First-principles data

compound	space group	system	functional	remark	top optical phonon [cm-1]	expt.
germanium(II) sulfide	-	isolated sheet, strained +1% along both in-plane axes	MS2	without LO-TO splitting	360	-
orthorhombic SiS2	Ibam	+1.6% biaxial strain in the (001) plane	r2SCAN+D4	without LO-TO splitting	626	unstrained SiS2 (bulk chain structure of edge-sharing tetrahedra, Ibam): highest zone-centre phonon 630 cm⁻¹ (Raman)
molybdenum(IV) oxide	-	isolated sheet	SevenNet-l3i5 (machine-learned potential)	without LO-TO splitting	720	-
dirubidium telluride	Fm-3m	at the lattice parameters of Rb2Se	PET-MAD-S 1.6 (machine-learned potential)	without LO-TO splitting	117	-
rutile iridium dioxide	-	-1.5% equibiaxial strain in (001)	MACE-MPA-0 (machine-learned potential)	without LO-TO splitting	703	unstrained IrO2 (rutile, P42/mnm): highest zone-centre phonon 752 cm⁻¹ (Raman scattering)
indium(III) nitride	-	-	PET-OMat-S+D3(BJ) (machine-learned potential)	without LO-TO splitting	556	InN (F-43m): highest zone-centre phonon 457 cm⁻¹ (film, Raman scattering)
W2Nb2Si3Ge	Pmm2	-	PET-OMAD-S (machine-learned potential)	without LO-TO splitting	433	-
fluorite-type nickel disilicide	-	-	RPBE	without LO-TO splitting	309	-
In2NSb	P-4m2	-	PET-OMAD-S (machine-learned potential)	without LO-TO splitting	404	-
aluminium nitride	P63/mmc	+1.5% strain applied along the [11-20] axis	MEAM (force field)	without LO-TO splitting	710	AlN (F-43m): highest zone-centre phonon 646 cm⁻¹ (film, infrared spectroscopic ellipsometry)
CdI2-type hafnium disulphide	-	-	PBE+D3(BJ)	without LO-TO splitting	333	highest zone-centre phonon 336 cm⁻¹ (single crystal, Raman scattering)
GeO4Sn	Cmmm	+3% strain applied along the [100] axis	DFT-LDA	without LO-TO splitting	773	-